Calculated properties

[DFT-PBEsol] BiSbSn2Te5 (No. 1), ordered P1 structure with 33% unlike-atom pairs: volume = 33.0 Å³ per atom
[MEAM (force field)] hexagonal close-packed Ni: volume = 10.9 Å³ per atom; vs experiment: Ni (Fm-3m): volume 10.94 Å³/atom (diffraction)
[DFT-PBEsol] GeNi2Si (No. 129), +3% isotropic strain within the (001) plane (remark: doubtful): energy relative to the unstrained cell = 17.28 meV/atom
[HISS] CIn2Pb (No. 194): volume = 20.4 Å³ per atom
[MACE-MPA-0 (machine-learned potential)] MnRuFeAl (F-43m) (remark: not the ground state): formation energy = -0.27 eV per atom
[DFT-PBEsol] reidite (O4SiZr) (No. 88), -0.75% isotropic strain within the (110) plane: volume = 9.7 Å³ per atom; vs experiment: unstrained O4SiZr (I41/a): volume 9.81 Å³/atom (diffraction)
[DFT-r2SCAN] PdPtLiZn (I4/mmm): density = 11.61 g/cm³, mean distance to the nearest neighbour = 2.579 Å, lattice constant a = 4.254 Å, lattice constant c = 11.82 Å, mean distance from the Li site to its 12 nearest neighbours = 2.710 Å
[PET-OMAD-S (machine-learned potential)] B2InO6Tl (No. 148), -2% isotropic strain within the (11-20) plane: volume = 10.8 Å³ per atom
[TM] GeHgS (No. 63) (remark: doubtful: it includes the strain energy of another functional's geometry): formation energy = -0.09 eV per atom
[DFT-r2SCAN] Au3Cu2 (R-3m), on the lattice of Pt3Cu2: mean distance to the nearest neighbour = 2.621 Å, mean distance from the Au site to its 12 nearest neighbours = 2.724 Å
[DFT-r2SCAN] Cu2La3Sn4 (No. 12), at the lattice parameters of La3Au2Sn4: density of states within about 0.2 eV of the Fermi level = 0.425 states/eV per atom, shear modulus (Hill average) = 34.22 GPa, Young's modulus (Hill average) = 84.14 GPa, Poisson's ratio (Hill average) = 0.229, longitudinal speed of sound in a polycrystal = 3.823 km/s, transverse speed of sound in a polycrystal = 2.266 km/s
[r2SCAN-L] Ba2SnTe3 (No. 15), +1.5% biaxial strain parallel to (001), zero out-of-plane strain: calculated band gap = 1.99 eV
[DFT (LDA)] WZn6 (No. 225): volume = 15.0 Å³ per atom
[r2SCAN+SOC] Li2NaS6Y3 (No. 12): volume = 21.2 Å³ per atom
[DFT-PBEsol] IO6SrTl (No. 149), -2% [1-100] uniaxial strain: volume = 15.2 Å³ per atom
[DFT-PBEsol] La3Mg4Sc (No. 123): density = 4.155 g/cm³, mean distance to the nearest neighbour = 3.278 Å, lattice constant a = 3.790 Å, mean distance from the Sc site to its 8 nearest neighbours = 3.131 Å